First-principles data

Compound & Symmetry & System & Method & Remark & Result & observed \\
\hline
NbMoPd & #129 & -2% biaxial strain in the (001) plane & CHGNet 0.3.0 (machine-learned potential) & - & wavenumber of the lowest-lying optical phonon at the Brillouin zone centre (negative if imaginary) 58.90 1/cm & - \\
NbBSe & R-3m & - & HSE06+D3(BJ) & - & volume per atom 14.1 Å3/atom & - \\
Ru2Al3 & #139 & +2.25% shear strain between [100] and [001] & LDA & - & near-Fermi-level density of states (DOS, window half-width ≈ 0.2 eV) 0.284 states/eV per atom & - \\
Pb2CaAsBr2Cl & #123 & - & LDA & doubtful & wavenumber of the lowest-lying optical phonon at the Brillouin zone centre (negative if imaginary) -39.44 1/cm & - \\
LaAg2Al2 & #139 & - & HSEsol & without LO-TO splitting & maximum zone-center phonon frequency (no LO-TO splitting) 346 1/cm & - \\
YAgSSe & #4 & - & PET-MAD-S 1.6 (machine-learned potential) & without LO-TO splitting & maximum zone-center phonon frequency (no LO-TO splitting) 288 1/cm & - \\
GaAl2N3 & #164 & +2% uniaxial strain along [11-20], other dimensions held & PBEsol & - & calculated bandgap 2.47 eV & GaAl2N3 (alloy, P63mc): band gap 4.87 eV (film, optical transmittance and reflectance) \\
Y2ZrP3 & Fmmm & - & r2SCAN+SOC & - & volume per atom 21.2 Å3/atom & - \\
GaGeO3 & #162 & -1.2% uniaxial strain along [11-20] & LDA & - & volume per atom 12.1 Å3/atom & - \\
TiTaNb2 & #216 & - & TPSS & - & near-Fermi-level density of states (DOS, window half-width ≈ 0.2 eV) 1.777 states/eV per atom; average electron speed at the Fermi level 4.088 10⁵ m/s & - \\
MgZn2O3 & #164 & - & PET-MAD-S 1.6 (machine-learned potential) & - & orientation-averaged phonon thermal conductivity at 300 K 8.247 W/(m·K); phonon thermal conductivity perpendicular to the c-axis at 300 K 8.732 W/(m·K); lattice thermal conductivity parallel to c (300 K) 7.275 W/(m·K); average lattice thermal conductivity of the isotopically pure crystal at 300 K 8.392 W/(m·K) & - \\
CaSiF6 & R-3 & - & PET-MAD-S 1.6 (machine-learned potential) & - & formation energy -3.78 eV/atom & CaSiF6 (tetragonal): formation enthalpy -2824 kJ/mol (298.15 K) \\
ZnCu3 & #225 & - & r²SCAN & - & wavenumber of the lowest-lying optical phonon at the Brillouin zone centre (negative if imaginary) 163.5 1/cm & - \\
BaZn2Ni & #160 & - & PET-OMat-S (machine-learned potential) & without LO-TO splitting & maximum zone-center phonon frequency (no LO-TO splitting) 203 1/cm & - \\
Cs4TeSeS4 & #8 & - & SCAN+rVV10 & - & volume per atom 35.0 Å3/atom & - \\
In3Al2P3Sb2 & #44 & - & LDA & - & formation energy -0.25 eV/atom & - \\
Ga2SiTe & #122 & -2% uniaxial strain along [001] & r²SCAN & doubtful & average ε_∞ 12.27; zero-frequency electronic refractive index (directional average) 3.503 & - \\
Mg2Sc2MoWO8 & C2/m & - & r²SCAN & not the ground state & calculated smallest valence-to-conduction band gap at the same k-point 0.912 eV & - \\
ZrTi2W & #123 & - & HSE06 & - & near-Fermi-level density of states (DOS, window half-width ≈ 0.2 eV) 1.202 states/eV per atom; average electron speed at the Fermi level 3.558 10⁵ m/s & - \\
WFe2Ni & P4/mmm & at 2.5 GPa & SOGGA & - & volume per atom 11.3 Å3/atom & - \\
Y3Tl3ZrTe8 & R-3m & - & PET-OMAD-S (machine-learned potential) & - & bulk modulus K 29 GPa & - \\
Mg2ZnCdTe4 & Pm & - & SevenNet-l3i5 (machine-learned potential) & - & volume per atom 33.8 Å3/atom & - \\
Cd3ZnSe4 & #8 & - & PBEsol+U & - & electron effective mass 0.07 m₀ & - \\
Ca4Mg2BiAsSb2 & #6 & - & HSE06 & - & bulk modulus K 39 GPa & - \\